DFT results

We ran r²SCAN with spin–orbit coupling on holes in cubic N4Ta2Zn in Fd-3m (remark: The undoped crystal's own electrons and holes change the coefficient by 10 μV/K or more up to 10¹⁸ per cm³ at 600 K and up to 10¹⁹ at 900 K, and the second set's often at heavier doping and lower temperature too. Those values, of which some even have their sign reversed, hang on the gap, and on giving electrons and holes the same relaxation time. r2SCAN usually makes a gap too narrow. HSE06 gives these bands a gap of 1.10 eV) and found that its Seebeck coefficient S at T = 600 K and doping concentration 1e+18 cm⁻³ is 514 μV/K, its Seebeck coefficient S at T = 600 K and doping concentration 1e+19 cm⁻³ is 427 μV/K, its Seebeck coefficient S at T = 600 K and doping concentration 1e+20 cm⁻³ is 252 μV/K and its Seebeck coefficient S at T = 600 K and doping concentration 1e+21 cm⁻³ is 134 μV/K.

When orthorhombic AlNiS2 in I2_12_12_1 is calculated with r²SCAN+U and HSE06, the elastic constant C11 is 124 GPa, the elastic constant C12 is 69.6 GPa, the elastic constant C13 is 52.4 GPa, the elastic constant C22 is 101 GPa, the elastic constant C23 is 70.2 GPa and the elastic constant C33 is 140 GPa.

When rhombohedral In2MgSe4 in R-3m is calculated with r²SCAN+rVV10, the pressure shift rate of the highest-frequency vibrational mode is 4.9 cm-1/GPa, the Gruneisen parameter of the highest phonon mode is 0.59, the smallest Gruneisen parameter of phonon modes at 50 cm-1 and above is 0.5 and the bulk modulus (K) is 33 GPa.

We ran r²SCAN on WO3 in Im-3 and found that its volume per atom is 13.1 A^3/atom. When WO3 (P21/c) is measured, the volume is 13.22 Å³/atom (diffraction).